We ran r2SCAN meta-GGA on Cd3 Mn1 S4 (space group P$\bar{4}$3m, #215) and found that its largest atomic moment is 4.23 μB, its magnetisation is 0.00 T and its lead of parallel spins over the best other order is -8 meV per magnetic atom.
When β-B2O3 (space group Cmc21) is calculated with r2SCAN+rVV10, the volume is 7 Å³/atom. In experiments on B2O3 (P3121), the volume is 9.05 Å³/atom (diffraction).